{"compound": "GdAg₃B", "space_group": "Pm-3m", "method": "PBE+U", "total magnetic moment per atom [μ_B/atom]": 1.50}
{"compound": "HfNb₂TiO₈", "space_group": "Cmm2", "system": "(010) biaxial strain, ε = +3%", "method": "DFT-PBEsol", "remark": "doubtful", "spin polarization P close to the Fermi level [%]": 57.44}
{"compound": "LiBaF₃", "space_group": "Pm-3m", "method": "DFT-PBEsol", "volume [Å³ per atom]": 12.4}
{"compound": "GaAlN₂", "space_group": "P-6m2", "method": "PET-OMat-S (machine-learned potential)", "formation energy [eV per atom]": -0.78}
{"compound": "LaIr₃GeSi", "space_group": "P6₃/mmc", "method": "PET-OMat-S (machine-learned potential)", "volume [Å³ per atom]": 17.5}
{"compound": "MnFe₂Co", "space_group": "Pmmm", "system": "uniaxial [100] strain of -1.5%", "method": "DFT-PBE", "lattice constant a [Å]": 2.773, "unit-cell parameter b [Å]": 4.038, "lattice parameter c [Å]": 4.048, "density [g cm⁻³]": 8.263, "mean nearest-neighbour distance [Å]": 2.449, "distance from manganese to the closest atom in its first coordination shell [Å]": 2.449}
{"compound": "CuPdNiGa", "space_group": "F-43m", "system": "at 10 gigapascals", "method": "DFT-PBE", "lattice constant a [Å]": 5.833, "density [g cm⁻³]": 9.984, "mean nearest-neighbour distance [Å]": 2.526, "distance from gallium to the closest atom in its first coordination shell [Å]": 2.526, "largest Ga–ligand distance in the first coordination shell [Å]": 2.526, "volume change [%]": -5.319}
{"compound": "Ge₃N₄", "space_group": "P31c", "system": "+2% axial strain along [0001] at fixed cross-section", "method": "DFT-PBE", "CBM effective mass [m_e]": 0.23}
{"compound": "NbZr2TiO8", "space_group": "P-4m2", "method": "MACE-MPA-0 (machine-learned potential)", "remark": "without LO-TO splitting", "highest Γ-point phonon frequency [1/cm]": 633}
{"compound": "SrV₂C₂", "space_group": "P4mm", "system": "FM spin arrangement", "method": "DFT-PBE", "volume [Å³ per atom]": 16.9}
{"compound": "TaNb₂WO₈", "space_group": "Cmm2", "method": "DFT-PBE", "remark": "doubtful: it includes the strain energy of another functional's geometry", "formation energy [eV per atom]": -2.31}
{"compound": "Co₆TiSiGe₅", "space_group": "P6mm", "method": "DFT-r2SCAN", "DOS near E_F (about ±0.4 eV) [states/eV per atom]": 0.650, "spin polarization P close to the Fermi level [%]": -15.00, "highest spin magnetic moment among all atomic sites [Bohr magnetons]": 1.061}
{"compound": "In3Ga", "space_group": "Cmmm", "method": "DFT-PBE", "remark": "doubtful", "mean carrier speed at the Fermi energy [10⁵ m/s]": 10.67}
{"compound": "Si₄C", "space_group": "Imma", "method": "DFT-r2SCAN", "DOS near E_F (about ±0.2 eV) [states/eV per atom]": 0.121}
{"compound": "LaLuO₃", "space_group": "P3m1", "system": "with the lattice vectors of LaScO₃", "method": "DFT-HSE06", "calculated lowest direct band-gap energy E_dir [eV]": 6.100, "experiment": "LaLuO3 (Pnma): optical gap 5.6 eV (at an unstated temperature, on a single crystal)"}
{"compound": "HCdOCl", "space_group": "P6₃mc", "system": "uniaxial [11-20] strain of -1.2%", "method": "PBE0@PBE", "calculated VBM–CBM gap [eV]": 4.59}